Simulation summary

According to DFT-PBEsol, PbAl7 (P4/mmm) has a calculated band gap Eg of 0.00 eV. At the DFT-PBEsol level, Ti4Co5Ni (P4/mmm) shows a magnetization M of 0.08 μB per atom. At the MACE-MPA-0 (machine-learned potential) level, CoNiSi4 (P4/mmm) (-1.5% strain applied along the [100] axis) shows a ΔE vs. the undeformed cell of 1.730 meV/atom and a tension-positive uniaxial stress of -2.780 GPa. At the DFT (r2SCAN) level, Sc5In2N7 (R-3m) shows a conduction-band effective mass of 0.53 m_e. According to DFT (r2SCAN), Na2H3CO4F (P21/m) (+1% (010) biaxial strain) has a ΔE vs. the undeformed cell of 0.436 meV/atom and an average of the two in-plane principal stresses (tension taken as positive) of 1.138 GPa. At the DFT-PBE level, NaMn2InTe4 (I-42m) (+1.5% strain applied along the [110] axis) shows a unit-cell parameter a of 6.673 Å, a unit cell dimension c of 12.51 Å, a crystallographic density Dx of 4.520 g/cc, a mean distance to the closest neighbouring atom of 2.783 Å, a shortest bond length from Na to its first coordination sphere of 3.042 Å and a distance from Na to its farthest first-shell neighbor of 3.043 Å. According to MACE-MPA-0+D3(BJ) (machine-learned potential), löllingite (FeAs2) has a cell volume per atom of 14.4 Å3/atom. Measurements on it find a volume of 15.24 Å³/atom (diffraction). According to PET-OMat-S (machine-learned potential), Fe2Co (Fmmm) (+0.75% biaxial strain in the (010) plane) has a ΔE vs. the undeformed cell of 1.322 meV/atom and an average of the two in-plane principal stresses (tension taken as positive) of 2.401 GPa. At the revPBE level, MoReS4 (P-6m2) (remark: doubtful: it includes the strain energy of another functional's geometry) shows a formation energy of -0.46 eV atom⁻¹. According to MACE-MPA-0 (machine-learned potential), Mo3Fe3Al2 (R-3m) has a cell volume per atom of 13.4 Å3/atom. At the PBE+D3(BJ) level, MoSSe (P-6m2) (+0.5% uniaxial strain along [0001]) shows a unit-cell parameter a of 3.208 Å, a unit cell dimension c of 12.45 Å, a crystallographic density Dx of 6.194 g/cc, a mean distance to the closest neighbouring atom of 2.464 Å, a shortest bond length from S to its first coordination sphere of 2.414 Å and a distance from S to its farthest first-shell neighbor of 2.414 Å. According to DFT-PBEsol, MnCoRh6 (P4/mmm) (in the unit cell of MnCoPt6) has a density of states within about 0.2 eV of the Fermi energy of 1.600 states/eV per atom, a spin polarisation near the Fermi level of 26.74 % and a largest atomic spin magnetic moment of 3.353 μ_B.